DFT results

Crystal, Symmetry, Theory, Volume [Å³ per atom], observed
γ-copper monobromide, -, PBEsol, 22, volume 23.03 Å³/atom (diffraction)
Pb3C2Ge, P3m1, PET-MAD-S 1.6 (machine-learned potential), 23, -
WSeTe, P-3m1, rVV10, 24, -
SnGeSb₂Se₂Te₃, "Cm, #8", PBEsol, 29, -
CuPt-ordered InGaAs2, R3m, MACE-MPA-0 (machine-learned potential), 27, -
MoTi₃ZrHfN₆, "Cm, #8", r2SCAN, 10, -
TiCu₂Co, "P4mm, #99", PBEsol, 12, -
Sn₂Si₃Ge₅, "C2, #5", PET-MAD-S 1.6 (machine-learned potential), 24, -
NaCs₂Br₃, "P-3m1, #164", PET-OMat-S (machine-learned potential), 42, -
Mg2ZnO3, Immm, PBE, 10, -
silver aluminum ditelluride, "Fdd2, #43", PBE, 31, AgAlTe2 (I-42d): volume 29.31 Å³/atom (diffraction)
Pb6SeSTe4, Cmmm, MACE-MPA-0 (machine-learned potential), 33, -
Hf2CN, P4/mmm, PET-OMAD-S (machine-learned potential), 12, -
Cu₂LaSi₂, "I4/mmm, #139", r2SCAN, 17, -
LiNa2AgO2, C2/c, PBE, 15, -
titanium(III) oxide chloride, "Pmmn, #59", r²SCAN+D3(BJ), 16, volume 17.06 Å³/atom (diffraction)
double perovskite LiBa2ReO6, Fm-3m, MACE-MPA-0+D3(BJ) (machine-learned potential), 14, -
Fe3WCo2Ni2, Cmm2, PBEsol, 11, -
1T-MnLi₂O₂, -, MACE-MPA-0 (machine-learned potential), 10, volume 9.38 Å³/atom (diffraction)
NbSeBr, "F-43m, #216", PET-OMat-S (machine-learned potential), 25, -
NbWTe4, Pmn21, LDA, 25, -
TiBr₃Cl, "C2, #5", r²SCAN+D3(BJ), 28, -
SnGe, "Fmmm, #69", MACE-MPA-0 (machine-learned potential), 24, -
LiMgH3, R3c, PBE, 9, -
LiB₂C₄, "Amm2, #38", PBEsol, 9, -
tantalum(IV) selenide, "P6₃/mmc, #194", optB88-vdW, 23, volume 21.58 Å³/atom (diffraction)
MnVO4, Cmmm, PBE, 10, -
Li, Im-3m, PBE, 20, "volume 21.05 Å³/atom (20 K, diffraction)"
TiTlCsF₆, "P3m1, #156", PET-MAD-S 1.6 (machine-learned potential), 17, -
PdNiGe2, Pmn21, SevenNet-0 (machine-learned potential), 15, -
beta-quartz germanium(IV) oxide, -, rigid-ion Morse (force field), 17, GeO2 (P42/mnm): volume 9.26 Å³/atom (diffraction)
copper chromium disulfide, "R3m, #160", PBE, 17, "volume 16.35 Å³/atom (300 K, diffraction)"